- HfTiMnRh, film with its surfaces parallel to the (110) planes, ~9 Å thick: r²SCAN (remark: doubtful) near-Fermi-level density of states (DOS, window half-width ≈ 0.2 eV) 0.573 states/eV per atom, spin polarization near the Fermi level -33.08 %, maximum atom-resolved spin moment 3.442 μ_B
- HfCuGe2(100) slab (P4/nmm, tetragonal), 9.4 Å thick: HSE near-Fermi-level density of states (DOS, window half-width ≈ 0.2 eV) 0.365 states/eV per atom
- EuAl2Ge2(11-20) slab (P-3m1, trigonal), 8.4 Å thick: HSE (remark: doubtful: it includes the strain energy of another functional's geometry) surface energy per unit area 0.84 J m-2
- zinc-blende mercury selenide (F-43m, cubic), point defect Ta_Hg, substituted fraction x = 1/16: GGA-PBEsol (remark: doubtful: the moment doesn't fit the electron count, so bands are partly filled on this k-mesh) total spin magnetic moment of the cell 0.739 μ_B, maximum atom-resolved spin moment 0.256 μ_B
- Ge (germanium), point defect Nb_Ge, substituted fraction x = 1/32: r²SCAN unit-cell parameter a 5.698 Å, ⟨d⟩ from the doped site to its 4 NNs 2.538 Å, relative change in mean atomic volume 1.236 %
- Zr6B2CS3 (P-1, triclinic), point defect Se_S (site 1 of 2), substituted fraction x = 1/9: GGA-PBEsol near-Fermi-level density of states (DOS, window half-width ≈ 0.4 eV) 0.337 states/eV per atom
- ScCo4Sb2 (P4_2/mnm, tetragonal): HSE net magnetization 0.98 μ_B/atom
- HgZnSe2 (I-42d), Ag substituting for Zn, 1 in 8: GGA-PBEsol energy of substitution 1.70 eV
- Ca3PtZn8 (R-3m, rhombohedral), neutral point defect V_Ca (16-fold site), 48-atom supercell, referenced to the pure elements: PET-OMAD-S (machine-learned potential) formation energy E_f 1.90 eV
- CuHg2AlTe4 (Pmn2_1, orthorhombic): r²SCAN V/N 31.2 Å^3/atom
- TaNb4VN6 (R3, rhombohedral), point defect Ti_V, substituted fraction x = 1/4: r2SCAN-L (remark: doubtful: it includes the strain energy of another functional's geometry) energy of substitution -1.29 eV
- HgGeF6 (R-3), Zn substituting for Hg, 1 in 4: optB88-vdW (remark: doubtful: it includes the strain energy of another functional's geometry) energy of substitution -2.66 eV
- Bi (bismuth) (P6_3/mmc, hexagonal), (11-20) face, 10.7 Å thick: r²SCAN (remark: doubtful) near-Fermi-level density of states (DOS, window half-width ≈ 0.2 eV) 0.052 states/eV per atom
- SnZnO2(010) slab (Pm, monoclinic), 8.5 Å thick: vdW-DF2 (remark: doubtful: it includes the strain energy of another functional's geometry) surface energy per unit area 0.43 J m-2
- Sc4ZrCu (P4/mmm, tetragonal), point defect Ni_Cu, substituted fraction x = 1/4: GGA-PBEsol near-Fermi-level density of states (DOS, window half-width ≈ 0.4 eV) 1.315 states/eV per atom
- Ni8N (Fm-3m, cubic): r2SCAN+rVV10 V/N 10.0 Å^3/atom
- TiSnSb(010) slab (Fddd, orthorhombic), 12.1 Å thick: PET-OMAD-S (machine-learned potential) surface energy per unit area 1.03 J m-2
- BaSnO3 (barium stannate) (R-3, rhombohedral), (11-20) face, 11.4 Å thick: rMS-RPBEl (remark: doubtful: it includes the strain energy of another functional's geometry) surface energy per unit area 0.47 J m-2
- Sr2ScO3Cl (P4/nmm, tetragonal): HSEsol calculated minimum direct energy gap 5.585 eV
- MnCo3(100) slab (I4/mmm, tetragonal), 6.9 Å thick: HSEsol net magnetization 2.39 μ_B/atom
- HgPH3 (P2_1/m, monoclinic), 2D sheet, N = 3 layers: DFT-LDA E_vac − E_VBM 4.83 eV
- Ca3Cu2O4Br2 (I4/mmm, tetragonal): rVV10 near-Fermi-level density of states (DOS, window half-width ≈ 0.4 eV) 0.151 states/eV per atom
- gupeiite (triiron silicide): TM net magnetization 1.21 μ_B/atom [expt.: saturation moment per atom 1.2 μB (saturation magnetization)]
- InGa3AlP5 (Imm2, orthorhombic): r²SCAN (remark: without LO-TO splitting) highest-frequency Γ mode without LO–TO splitting 453 1/cm
- NbMoSn4 (I4/mcm, tetragonal): optB88-vdW near-Fermi-level density of states (DOS, window half-width ≈ 0.4 eV) 0.606 states/eV per atom
- LaIrSn3(100) slab (I4mm, tetragonal), 7.1 Å thick: r2SCAN+SOC calculated energy gap 0.00 eV
- Pt8In2P (Cmmm, orthorhombic), point defect Sn_In, substituted fraction x = 1/6: r²SCAN unit-cell parameter a 5.618 Å, b-axis length 5.619 Å, unit cell dimension c 11.10 Å, ⟨d⟩ from the doped site to its 12 NNs 2.843 Å, relative change in mean atomic volume 0.079 %
- Co3Se4O10Cl2 (C2/m, monoclinic), neutral point defect H_i, 38 atoms/cell: r²SCAN total spin magnetic moment of the cell 17 μ_B, maximum atom-resolved spin moment 2.624 μ_B
- Ti4Ni2P3 (Amm2, orthorhombic): HSEsol near-Fermi-level density of states (DOS, window half-width ≈ 0.4 eV) 0.367 states/eV per atom
- In2Ga2S3Se, 2D sheet: TPSS (remark: doubtful) m_h* (harmonic average over directions) 3.559 m_e
- SrGe2As2 (R-3m, rhombohedral), 2D sheet, N = 3 layers: rev-vdW-DF2 vacuum work function 4.17 eV
- Fe3Pt2Pd (P4/mmm): HISS calculated energy gap 0.00 eV